DFT results

Formula	Space group	Case	Functional	Remark	Computed band gap [eV]	experiment
Cr4BC	P4/nbm	1 + 1 superlattice	HSE06	-	0.00	-
Co2InS2	I4/mmm	-	LDA	-	0.00	-
Ba4CuAuAs2	P4/nmm	2 + 2 superlattice	r2SCAN+D4	-	0.65	-
ordered Ba0.5Sr0.5NiS3	P-3m1	2 + 2 superlattice	HSE06	doubtful	0.54	-
ordered Zr0.5Ti0.5O2	I-4m2	1 + 1 superlattice	PBEsol	-	2.23	Zr0.5Ti0.5O2 (alloy, Pbcn): band gap 3.65 eV (diffuse reflectance at room temperature)
paramontroseite VO2	Pnma	-	HSE06	doubtful	0.83	VO2 (phase not stated): band gap 0.67 eV (semiconducting state, below transition)
MgGeSbAs	P-4	2 + 2 superlattice	LC-ωPBE	-	5.47	-
Ni3Pt	I4/mmm	-	HSE06	-	0.00	-
LiBaCaCuO4	Pmm2	2 + 2 superlattice	r²SCAN	-	0.54	-
ordered Rb0.5K0.5NbO3	Amm2	2 + 2 superlattice	evGW0@PBEsol	-	4.25	-
TiSnS4	P-4m2	2 + 2 superlattice	TPSSh	-	1.03	-
BaCuAs	P6_3/mmc	-	r²SCAN	-	0.00	-
GdYIn2Al4	P4/mmm	1 + 1 superlattice	HSE06	-	0.00	-
bcc Ag	-	-	PBEsol	-	0.00	Ag (Fm-3m): band gap 0 eV (a metal, no gap)
W2RhAg	P4/mmm	-	HSE06	-	0.00	-
ordered ZrTaPt2Si0.5Ge1.5	Pm	1 + 1 superlattice	LDA	-	0.00	-